Computed values

tetragonal Zr2HfN3 in I4/mmm / DFT-PBE / resistivity times mean free path, ρλ (along c) 11.32 10⁻¹⁶ Ω m²
ZrO2 in P42/nmc / rigid-ion Morse (force field) (remark: doubtful) / volume 11.0 Å³ per atom; vs lab value: volume = 11.16 Å³/atom (diffraction)
monoclinic NiTiGeSi in Pm, ε_biax = +1.6% in the (001) plane, all other strains zero / MACE-MPA-0 (machine-learned potential) / energy relative to the unstrained cell 5.520 meV/atom / mean in-plane stress, positive in tension 3.720 GPa
K2CrVF10 in Pmc21 / PBE+U / lattice constant a 5.672 Å / lattice constant b 7.668 Å / lattice constant c 10.13 Å
trigonal Ga2InAs2Sb in P3m1, uniaxial ε_[1-100] = +2.4%, ε_⊥ = 0 / PBE+D3(BJ) / energy relative to the unstrained cell 4.435 meV/atom / uniaxial stress, positive in tension 2.075 GPa
Cu2InGaO4 in P-3m1, -2% biaxial strain in the (10-10) plane / DFT-PBE (remark: doubtful) / hole mass (harmonic mean over directions) 2.598 m_e
orthorhombic SrH2 / MACE-MPA-0 (machine-learned potential) / volume 15.2 Å³ per atom; vs lab value: volume = 14.93 Å³/atom (293 K, diffraction)
rhombohedral AlGaIn2Se6 in R3 / RPBE / formation energy -0.56 eV per atom
tetragonal TiAl2MgO6 in P4/mmm / MACE-MPA-0 (machine-learned potential) / shear modulus (Hill average) 114.0 GPa / Young's modulus (Hill average) 285.4 GPa / elastic constant C11 354.0 GPa / elastic constant C12 102.7 GPa / elastic constant C13 111.4 GPa / elastic constant C33 367.5 GPa
orthorhombic PbAu2PSb in Amm2, +4.5% isotropic strain within the (001) plane / SevenNet-l3i5 (machine-learned potential) / volume 27.5 Å³ per atom
hexagonal BiLi3 in P63/mmc / MS2 / volume 20.4 Å³ per atom
SnZnO2 in Cm / DFT (LDA) / calculated smallest direct gap 1.382 eV
tetragonal FeSc5Sb9 in P4/n / DFT-PBE / magnetic moment 0.00 μB per atom
trigonal ordered AlSe0.75S0.25 in P3m1 / PET-OMAD-S+D3(BJ) (machine-learned potential) / elastic constant C44 14.51 GPa
trigonal Sn2Mo2S7Se in P3m1 / optB88-vdW / density of states within about 0.4 eV of the Fermi level 0.195 states/eV per atom
monoclinic TaScO4 in P21/c, -1.2% isotropic strain within the (001) plane / DFT-PBE (remark: doubtful) / hole mass (harmonic mean over directions) 1.473 m_e
hexagonal HfSi in P63/mmc, NiAs-type input structure / DFT-PBEsol (remark: doubtful: it includes the strain energy of another functional's geometry) / energy relative to the Cmmm structure 32.57 meV/atom
wurtzite AlAs / DFT (r2SCAN) / bulk modulus 77 GPa; vs lab value: AlAs (F-43m): bulk modulus = 75.3 GPa
TiIrCo2 in P4/mmm, +1% biaxial strain in the (110) plane, other dimensions held / DFT (r2SCAN) / mean distance to the nearest neighbour 2.589 Å / shortest distance from Co to its first shell of neighbours 2.589 Å / longest distance from Co to its first shell of neighbours 2.615 Å
tetragonal AlIn2NSb2 in I-4m2 / DFT (LDA) / formation energy 0.07 eV per atom
monoclinic Al4Sb3Bi in Cm / PET-OMat-S (machine-learned potential) / volume 31.1 Å³ per atom
PbZnSSe in P-6m2 / rev-vdW-DF2 / volume 29.6 Å³ per atom
trigonal PbSi2C2Sn in P3m1, under uniaxial strain of -1.2% in the [0001] direction / rev-vdW-DF2 / volume 16.5 Å³ per atom
hexagonal ordered W0.5Mo0.5S2 in P-6m2, fixed WMoSe4 cell / optB88-vdW / lowest optical phonon at the zone centre (negative if imaginary) 16.78 cm⁻¹
cubic HgSO4 in F-43m / WC / calculated band gap 1.85 eV; vs lab value: HgSO4 (Pmn21): band gap = 4.13 eV (298 K, UV-Vis-NIR transmittance)
tetragonal AgCuCl2 in P-4m2 / DFT-PBE / hole mass (harmonic mean over directions) 0.686 m_e
trigonal Al4YInN6 in P3m1 / DFT (LDA) (remark: doubtful: it includes the strain energy of another functional's geometry) / formation energy -1.36 eV per atom
B2NP in P-6m2, at 3 GPa / GFN1-xTB (tight binding) (remark: doubtful: it relaxed to a cell whose proportions differ from the given one's by over 8%) / volume 11.9 Å³ per atom
chalcopyrite CdGeP2 in I-42d, +0.75% uniaxial strain along [100] / DFT (r2SCAN) / lattice constant c 10.80 Å / density 4.553 g/cm³ / mean distance to the nearest neighbour 2.395 Å / shortest distance from Cd to its first shell of neighbours 2.569 Å / longest distance from Cd to its first shell of neighbours 2.570 Å / mean transverse strain -0.254 %; vs lab value: unstrained CdGeP2 (chalcopyrite, I-42d): a = 5.74, c = 10.776 Å (298 K), density = 4.48 g/cm³
Na3PdNiO4 in Cmcm / PBE+U / largest spin moment on one atom 1.060 μB
α-Ga2O3 in R-3c, +2% uniaxial strain along [0001] / PET-OMAD-S (machine-learned potential) / volume 9.8 Å³ per atom; vs lab value: unstrained Ga2O3 (C2/m): volume = 10.44 Å³/atom (273 K, diffraction)
trigonal HfSi2C3 in P3m1, fixed TiSi2C3 cell / DFT (LDA) / calculated band gap 0.90 eV